Computed values

In the lab, Mg2Sn (Fm-3m) shows a highest zone-centre phonon of 221 cm⁻¹ (antifluorite, ceramic, 300 K, Raman spectroscopy). When antifluorite Mg2Sn is calculated with AM05 (remark: without LO-TO splitting), the highest optical phonon frequency at Γ is 236 cm-1.
When α-Mg3Bi2 is calculated with PBE+D3 (remark: without LO-TO splitting), the highest optical phonon frequency at Γ is 238 cm-1.